{"formula": "Zr4AgZn", "sg": "P4/mmm", "xc": "SevenNet-0 (machine-learned potential)", "volume [Å^3/atom]": 21.3}
{"formula": "MgZnGe4O10", "sg": "C2", "xc": "HSE06", "volume [Å^3/atom]": 11.3}
{"formula": "Ba3Si2As4", "sg": "C2/c", "xc": "HSE06", "volume [Å^3/atom]": 30.7, "measured": "volume = 30.00 Å³/atom (diffraction)"}
{"formula": "V3Ru4Ni", "sg": "I4/mmm", "xc": "PBEsol", "volume [Å^3/atom]": 12.9}
{"formula": "Cs2MgCl4", "sg": "I4/mmm", "xc": "r2SCAN", "volume [Å^3/atom]": 31.4, "measured": "Cs2MgCl4 (Pnma): volume = 34.72 Å³/atom (diffraction)"}
{"formula": "SrTe", "sg": "P6_3/mmc", "xc": "OFR2", "volume [Å^3/atom]": 36.7}
{"formula": "TaNi2Si2", "sg": "Fmmm", "xc": "LDA", "volume [Å^3/atom]": 12.4}
{"formula": "LiMg3W2Pd18", "sg": "I4mm", "xc": "MACE-MPA-0 (machine-learned potential)", "volume [Å^3/atom]": 15.5}
{"formula": "Ti2MoAu", "sg": "P4/mmm", "xc": "PBEsol", "volume [Å^3/atom]": 15.8}
{"formula": "Rb2PdP2", "sg": "Cmcm", "xc": "PBEsol", "volume [Å^3/atom]": 28.0}
{"formula": "BaTaRhO6", "sg": "P312", "xc": "r2SCAN", "volume [Å^3/atom]": 15.4}
{"formula": "Ca3Cu3P2Sb", "sg": "P-62m", "xc": "PET-OMAD-S (machine-learned potential)", "volume [Å^3/atom]": 18.2}
{"formula": "Ba2LiAgCu2As4", "sg": "P-4m2", "xc": "r2SCAN", "volume [Å^3/atom]": 21.2}
{"formula": "BaPt2Zn4", "sg": "P4_2/mnm", "xc": "r2SCAN", "volume [Å^3/atom]": 18.5}
{"formula": "InGa2AlSe6", "sg": "C2/c", "xc": "MACE-MPA-0+D3(BJ) (machine-learned potential)", "volume [Å^3/atom]": 23.6}
{"formula": "CaFeRuSiP", "sg": "Imm2", "xc": "PBEsol", "volume [Å^3/atom]": 15.2}
{"formula": "LaBi3", "sg": "I4/mmm", "xc": "PBEsol", "volume [Å^3/atom]": 30.3}
{"formula": "VCo2Sn3", "sg": "Cmmm", "xc": "PBEsol", "volume [Å^3/atom]": 17.6}
{"formula": "Co3NiCu3", "sg": "Fmm2", "xc": "SevenNet-0 (machine-learned potential)", "volume [Å^3/atom]": 11.3}
{"formula": "W3S5Te", "sg": "Cm", "xc": "r²SCAN+D3(BJ)", "volume [Å^3/atom]": 19.4}
{"formula": "Ca4In2O", "sg": "I4_1/amd", "xc": "r2SCAN", "volume [Å^3/atom]": 23.9}
{"formula": "Zn4Ga6AlIn5", "sg": "C2/m", "xc": "PBEsol", "volume [Å^3/atom]": 19.2}
{"formula": "SnTiNb2S8", "sg": "C2", "xc": "r²SCAN+D3(BJ)", "volume [Å^3/atom]": 20.7}
{"formula": "Hf3ZrS8", "sg": "R-3m", "xc": "r²SCAN+D3(BJ)", "volume [Å^3/atom]": 22.8}